We ran GGA-PBE on tetragonal AuNi2TiZn2 (P4mm, tetragonal) and found that its computed energy gap is 0.00 eV.

We ran GGA-PBE on monoclinic HfO2 and found that its average volume per atom is 11.8 Å^3/atom. Experiment gives HfO2 (P21/c) a volume of 11.53 Å³/atom (diffraction).

When rutile O2Sn(100) surface (7.2 Å thick film) is calculated with PW91, the ionization energy is 8.03 eV. As measured, O2Sn (P42/mnm) has an ionisation energy of 7.9 eV.

When Mn substituting for Si (next to 4 C) in Ge2SiC (P3m1) (1 in 8) is calculated with rSCAN (remark: doubtful: it includes the strain energy of another functional's geometry), the energy of substitution is -0.30 eV.

When neutral Cu on the Al site in γ′-AlCu3 (supercell size: 32 atoms, chemical potential limit: Al-rich) is calculated with GGA-PBEsol, the defect formation enthalpy ΔH_f is 1.09 eV.

We ran r2SCAN meta-GGA on neutral C on the Si site (site 5 of 5) in monoclinic C6Si5Sn (Cm, monoclinic) (24-atom host supercell) and found that its average outward relaxation of the first-neighbor shell around the defect is -0.177 Å and its largest displacement of a host atom is 0.210 Å.

We ran r2SCAN+rVV10 on B substituting for Si in willemite-II Si3N4 (I-43d) (1 in 12) and found that its net spin magnetic moment per cell is 1 μB and its maximum local spin moment is 0.082 μB.

When neutral Te on the Ge site (site 2 of 2) in monoclinic Ge2SeSnTe2 (Cm, monoclinic) (24-atom host supercell) is calculated with r2SCAN meta-GGA, the average outward relaxation of the first-neighbor shell around the defect is 0.144 Å and the largest displacement of a host atom is 0.811 Å.

When the (100) surface of ThCu2Ge2 (I4/mmm) (6.2 Å film) is calculated with GGA-PBEsol, the surface energy is 1.66 J/m2.

We ran MACE-MPA-0 (machine-learned potential) on ZrHf2CN2 (C2) and found that its bulk modulus B is 282 GPa.

We ran MACE-MPA-0 (machine-learned potential) on cubic AlN8Sc6Ti (Fm-3m, cubic) and found that its bulk modulus B is 226 GPa.

When rock-salt InN(001) surface (Fm-3m, cubic) (7.0 Å thick film) is calculated with PET-OMat-S (machine-learned potential), the surface energy is 0.67 J/m2.

When a N-for-C substitution in CNb2Sn MAX phase (P63/mmc, hexagonal) (x_N = 12.5%) is calculated with r2SCAN meta-GGA, the DOS within ~0.4 eV of E_F is 0.466 states/eV per atom.

We ran GGA-PBEsol on orthorhombic As2Ga2InP(100) surface (Imm2, orthorhombic) (6.1 Å thick film) and found that its ionization energy is 5.14 eV.

When orthorhombic CoFe (Imma, orthorhombic) is calculated with SevenNet-l3i5 (machine-learned potential), the average volume per atom is 11.5 Å^3/atom. As measured, CoFe (Pm-3m) has a volume of 11.66 Å³/atom (diffraction).

We ran GGA-PBEsol on a neutral Li interstitial in InGaAl2P4 (P-42m) (32-atom cell, from the pure elements) (remark: doubtful: it includes the strain energy of another functional's geometry) and found that its defect formation enthalpy ΔH_f is 0.26 eV.

When omega-phase Ti is calculated with GGA-PBE, the average volume per atom is 17.1 Å^3/atom. Experimentally, Ti (P63/mmc) has a volume of 17.64 Å³/atom (diffraction).

When rhombohedral GeMgN2(11-20) surface (R-3m, rhombohedral) (8.9 Å thick film) is calculated with HSE06@PBE, the ionization energy is 5.25 eV.

When orthorhombic N2NbTa (Imm2, orthorhombic) is calculated with MACE-MPA-0 (machine-learned potential), the bulk modulus B is 407 GPa.

When a slab cut parallel to the (111) plane of Au3Li (around 9 Å in thickness) is calculated with GGA-PBEsol, the workfunction is 4.67 eV.

We ran GGA-PBEsol on tetragonal CoCr(110) surface (P4/mmm, tetragonal) (6.9 Å thick film) (remark: doubtful) and found that its DOS within ~0.2 eV of E_F is 1.464 states/eV per atom.

We ran PBE+D3 on hexagonal Al4As2S3 (P-6m2, hexagonal) and found that its average volume per atom is 19.7 Å^3/atom.

We ran DFT-LDA on the (110) surface of zinc-blende GaAs (F-43m) (4.0 Å film) and found that its electron affinity χ is 3.95 eV. In the lab, the (110) surface of GaAs (F-43m) shows an electron affinity of 4.07 eV (single crystal, (110) face, photoelectric threshold minus gap).

We ran r2SCAN meta-GGA on Te substituting for As in MgCdSi2As4 (I-4) (1 in 20) (remark: doubtful) and found that its energy of substitution is 1.21 eV.

We ran AM05 on a substitutional Sb atom in trigonal Se (P3121, trigonal) ((0001)-oriented, in-plane biaxial strain of -0.8%, 1 of 27 sites doped) and found that its computed E_LUMO − E_HOMO is 0.000 eV.

When neutral Al on the Si site in trigonal Al2Si (P-3m1, trigonal) (supercell size: 27 atoms, chemical potential limit: Al-rich) is calculated with LAK, the defect formation enthalpy ΔH_f is -0.08 eV.

We ran PBE0 on a P-for-O substitution (site 2 of 6) in beta-Bi2O11Ti4 (x_P = 9.09%) and found that its computed E_LUMO − E_HOMO is 0.000 eV.

When tetragonal Al2AsP(100) surface (P-4m2, tetragonal) (9.9 Å thick film) is calculated with DFT-LDA, the ionization energy is 5.54 eV.

When t-LaO4V(110) surface (7.9 Å thick film) is calculated with GGA-PBEsol, the surface energy is 0.68 J/m2.

We ran RPBE on hexagonal MoSe4Ti (P-6m2, hexagonal) and found that its DOS within ~0.4 eV of E_F is 0.279 states/eV per atom.

When the (110) surface of TaNbP2 (Pmm2) (10.5 Å film) is calculated with GGA-PBEsol, the surface energy is 2.60 J/m2.

We ran GGA-PBE on the (11-20) surface of CdZnSe2 (P3m1) (8.2 Å film) and found that its computed direct gap E_g,dir is 1.817 eV. Measurements on bulk CdZnSe2 (alloy, F-43m) find a band gap of 2.1 eV (experimental value quoted from Adachi's 2009 compilation).